LiSbS2 (Pnma)
functional: DSH
calculated Eg: 2.71 eV

YNiAuZn (R3m), on the lattice of YNiCuZn
functional: LDA
calculated Eg: 0.00 eV

Al2GaSbP2 (Cm)
functional: HSE06
calculated Eg: 1.44 eV

MoGeC2 (P3m1), cell parameters taken from MoSiC2
functional: HSE06
calculated Eg: 0.00 eV

Ti5Te (C2/m), cell parameters taken from Zr5Te
functional: HSE06
remark: doubtful: it relaxed to a cell whose proportions differ from the given one's by over 8%
calculated Eg: 0.00 eV

GaGeSi6 (R3)
functional: GFN1-xTB (tight binding)
calculated Eg: 0.00 eV

SnSi6C2Ge5 (R3m)
functional: HSE06
calculated Eg: 0.00 eV

CuLaS2 (P3m1), P = 3 GPa
functional: HSE06
calculated Eg: 2.44 eV

CsCl-type RhMn, biaxially strained by +2.4% in the (110) plane, cell otherwise fixed
functional: r²SCAN+rVV10
calculated Eg: 0.00 eV

MoSeTe (R3m), (0001) in-plane biaxial strain of +3%
functional: HSE12
calculated Eg: 0.91 eV

Li4SrP2 (R-3m)
functional: HSE06
calculated Eg: 1.64 eV

white tin (Sn), biaxially strained by +1.6% in the (100) plane, cell otherwise fixed
functional: LDA
calculated Eg: 0.00 eV
experiment: unstrained Sn (I41/amd): band gap 0 eV (a metal, no gap)

MgCdSi2P4 (I-4), +2.4% biaxial strain in the (001) plane
functional: HISS
calculated Eg: 2.16 eV

AgSrSCl (P4/nmm), [001] axis strained uniaxially by +1.2%
functional: PBE0
calculated Eg: 2.89 eV

SnSi7 (Pm)
functional: MS-B86bl
calculated Eg: 0.23 eV

ZrSi5N8 (R-3m)
functional: DD-RSH-CAM
calculated Eg: 3.50 eV